| Crystal | Symmetry | Case | observed | Theory | Remark | Result |
|---|---|---|---|---|---|---|
| NaGeSbO<sub>5</sub> | C2/c, No. 15 | - | - | optB88-vdW | - | calculated widest gap near the Fermi level 2.197 eV; calculated gap between filled and empty levels 2.197 eV |
| CaGa<sub>2</sub>SiN<sub>4</sub> | I-42m, No. 121 | neutral native nitrogen interstitial (N<sub>i</sub>), 32-atom supercell | - | DSH | - | calculated widest gap near the Fermi level 2.888 eV; calculated gap between filled and empty levels 2.888 eV; net spin moment of the cell 1 μB; largest spin moment on one atom 0.370 μB |
| ZrSnPtS<sub>6</sub> | P3m1, No. 156 | - | - | N12 | - | calculated widest gap near the Fermi level 0.692 eV; calculated gap between filled and empty levels 0.692 eV |
| chalcopyrite CuInSe<sub>2</sub> | I-42d, No. 122 | - | band gap 1.05 eV (optical absorption) | CAM-B3LYP | - | calculated widest gap near the Fermi level 3.332 eV; calculated gap between filled and empty levels 3.332 eV |
| SbSe<sub>2</sub> | C2/m, No. 12 | bismuth-on-antimony substitution (Bi<sub>Sb</sub>), 1-in-12 replacement | - | DD-RSH-CAM | - | calculated widest gap near the Fermi level 1.127 eV; calculated gap between filled and empty levels 1.127 eV |
| Ag<sub>2</sub>HgSnS<sub>2</sub>Se<sub>2</sub> | C2, No. 5 | chlorine-on-selenium substitution (Cl<sub>Se</sub>), 1-in-8 replacement | - | DFT-HSE06 | - | calculated widest gap near the Fermi level 0.580 eV; calculated gap between filled and empty levels 0.000 eV |
| orthorhombic perovskite LaVO<sub>3</sub> | - | phosphorus-on-oxygen substitution (P<sub>O</sub>) (5-fold site), 1-in-24 replacement | undoped LaVO3 (perovskite, Pnma): optical gap 1.0 eV (approximate value) | CAM-B3LYP | not the ground state; doubtful | calculated widest gap near the Fermi level 4.763 eV; calculated gap between filled and empty levels 4.763 eV |
| KNb<sub>3</sub>O<sub>8</sub> | Cmcm, No. 63 | sulfur-on-oxygen substitution (S<sub>O</sub>) (site 4 of 5), 6.25% S doping | undoped KNb3O8 (Cmcm): optical gap 3.06 eV (solid-state synthesis, photocatalyst powder) | vdW-DF-cx | - | calculated widest gap near the Fermi level 1.603 eV; calculated gap between filled and empty levels 1.603 eV |
| NiO | R-3m, No. 166 | germanium-on-oxygen substitution (Ge<sub>O</sub>), 1-in-32 replacement | undoped NiO (R-3m): band gap 4.0 eV (powder, O K-edge x-ray emission and absorption) | M08-HX | doubtful | calculated widest gap near the Fermi level 4.531 eV; calculated gap between filled and empty levels 4.531 eV |
| SnGe<sub>2</sub>Si<sub>3</sub>N<sub>8</sub> | Pm, No. 6 | chromium-on-germanium substitution (Cr<sub>Ge</sub>) (site 1 of 2), 1-in-4 replacement | - | DFT-r2SCAN | - | calculated widest gap near the Fermi level 1.255 eV; calculated gap between filled and empty levels 1.255 eV |
| Cd4Zn3S4Se3 | R3m | neutral Zn interstitial, 42-atom cell | - | mTASK | doubtful | calculated widest gap near the Fermi level 1.242 eV |
| LiBrF<sub>4</sub> | I-4, No. 82 | neutral missing fluorine atom (V<sub>F</sub>), 48-atom supercell | - | RS-DDH | - | calculated widest gap near the Fermi level 5.384 eV; calculated gap between filled and empty levels 5.384 eV; net spin moment of the cell 1 μB; largest spin moment on one atom 0.357 μB |
| Ba2WMoO8 | I-4 | - | - | DD-RSH-CAM | - | calculated widest gap near the Fermi level 7.814 eV; calculated gap between filled and empty levels 7.814 eV |
| CuBC4N4 | P-43m | - | - | DFT (LDA) | - | calculated widest gap near the Fermi level 3.417 eV; calculated gap between filled and empty levels 3.417 eV |
| ScBiO<sub>4</sub> | Cmmm, No. 65 | yttrium-on-scandium substitution (Y<sub>Sc</sub>), 1-in-4 replacement | - | DFT-HSE06 | doubtful | calculated widest gap near the Fermi level 1.888 eV |
| ordered inverse spinel Mg<sub>2</sub>TiO<sub>4</sub> | - | - | - | DFT (LDA) | - | calculated widest gap near the Fermi level 3.408 eV; calculated gap between filled and empty levels 3.408 eV |
| SrScCuTe<sub>3</sub> | P2<sub>1</sub>/m, No. 11 | neutral missing tellurium atom (V<sub>Te</sub>) (4-fold site), 24-atom supercell | - | DFT-HSE06 | - | calculated widest gap near the Fermi level 0.999 eV; calculated gap between filled and empty levels 0.999 eV |
| Sc<sub>5</sub>GaN<sub>6</sub> | Pmmm, No. 47 | - | - | DFT-HSE06 | - | calculated widest gap near the Fermi level 1.339 eV; calculated gap between filled and empty levels 1.339 eV |
| HgZn2SSe2 | P3m1 | neutral S-on-Se antisite (next to 1 Hg and 3 Zn), 24-atom cell | - | DD-r2SCANH+SOC | - | calculated widest gap near the Fermi level 1.081 eV; calculated gap between filled and empty levels 1.081 eV |
| MgB<sub>4</sub> | Pnma, No. 62 | strontium-on-magnesium substitution (Sr<sub>Mg</sub>), 1-in-8 replacement | - | HSE12s | - | calculated widest gap near the Fermi level 0.542 eV; calculated gap between filled and empty levels 0.542 eV |
| Cs<sub>2</sub>V<sub>5</sub>O<sub>13</sub> | I4mm, No. 107 | neutral interstitial neon atom (Ne<sub>i</sub>), 40-atom supercell | - | DFT-r2SCAN | - | calculated widest gap near the Fermi level 1.935 eV; calculated gap between filled and empty levels 0.667 eV |
| MgZn<sub>2</sub>O<sub>3</sub> | Cc, No. 9 | sulfur-on-oxygen substitution (S<sub>O</sub>) (site 1 of 3), 1-in-18 replacement | MgZn2O3 (alloy, P63mc): band gap 3.99 eV (film, optical transmission) | DD-r2SCANH | - | calculated widest gap near the Fermi level 4.151 eV; calculated gap between filled and empty levels 4.151 eV |
| Cd<sub>8</sub>Zn<sub>6</sub>SeS<sub>13</sub> | C2, No. 5 | - | - | DFT-HSE06 | - | calculated widest gap near the Fermi level 2.296 eV; calculated gap between filled and empty levels 2.296 eV |
| Ba<sub>3</sub>Sr<sub>4</sub>O<sub>7</sub> | Immm, No. 71 | selenium-on-oxygen substitution (Se<sub>O</sub>) (site 4 of 4), 1-in-14 replacement | - | HSE12s | - | calculated widest gap near the Fermi level 3.634 eV; calculated gap between filled and empty levels 3.634 eV |
| ScHfTaO<sub>6</sub> | P4<sub>2</sub>nm, No. 102 | neutral missing scandium atom (V<sub>Sc</sub>), 36-atom supercell | - | DFT-HSE06 | - | calculated widest gap near the Fermi level 2.687 eV; calculated gap between filled and empty levels 0.000 eV; net spin moment of the cell 3 μB; largest spin moment on one atom 0.520 μB |
| Ag2HgSiSe2Te2 | C2 | - | - | DFT-HSE06 | - | calculated widest gap near the Fermi level 0.867 eV; calculated gap between filled and empty levels 0.867 eV |
| LiH<sub>2</sub>SeI | Pmma, No. 51 | neutral native lithium interstitial (Li<sub>i</sub>), 40-atom supercell | - | TASK | - | calculated widest gap near the Fermi level 3.206 eV; calculated gap between filled and empty levels 0.759 eV |
| ordered Ga<sub>0.625</sub>Al<sub>0.375</sub>P | Pmm2, No. 25 | - | - | HISS | - | calculated widest gap near the Fermi level 2.457 eV; calculated gap between filled and empty levels 2.457 eV |
| AuAsO<sub>4</sub> | I-4, No. 82 | neutral native oxygen interstitial (O<sub>i</sub>), 48-atom supercell | - | DFT-HSE06 | - | calculated widest gap near the Fermi level 3.144 eV; calculated gap between filled and empty levels 3.144 eV |
| In<sub>2</sub>GaAlAs<sub>4</sub> | I-42m, No. 121 | silicon-on-gallium substitution (Si<sub>Ga</sub>), 1-in-5 replacement | - | TM | - | calculated widest gap near the Fermi level 0.509 eV; calculated gap between filled and empty levels 0.000 eV |
| La<sub>2</sub>NiO<sub>4</sub> | Cmce, No. 64 | scandium-on-lanthanum substitution (Sc<sub>La</sub>), 25% Sc doping | undoped La2NiO4 (Cmce): band gap 4.0 eV (charge-transfer gap from optical and X-ray absorption spectra) | DFT-HSE06 | - | calculated widest gap near the Fermi level 3.298 eV; calculated gap between filled and empty levels 3.298 eV; net spin moment of the cell 4 μB; largest spin moment on one atom 1.729 μB |
| Sb<sub>2</sub>SnSe<sub>5</sub> | P1, No. 1 | - | - | r2SCANh | - | calculated widest gap near the Fermi level 2.147 eV; calculated gap between filled and empty levels 2.147 eV |